At the PET-OMAD-S (machine-learned potential) level, Ba2GaVO6 in Pmm2 (remark: without LO-TO splitting) shows a highest-frequency Γ mode without LO–TO splitting of 700 cm^-1.
At the vdW-DF2 level, HfWC in P3m1 (remark: without LO-TO splitting) shows a highest-frequency Γ mode without LO–TO splitting of 584 cm^-1.
When unstrained BaTiO3 (R3m) is measured, the highest zone-centre phonon is 522 cm⁻¹ (single crystal, Raman scattering). According to RPBE, rhombohedral BaTiO3 in R3m (-1.5% uniaxial strain along [0001]) (remark: without LO-TO splitting) has a highest-frequency Γ mode without LO–TO splitting of 550 cm^-1.
According to PET-OMat-S (machine-learned potential), Ti2CoCu in P4/mmm (remark: without LO-TO splitting) has a highest-frequency Γ mode without LO–TO splitting of 265 cm^-1.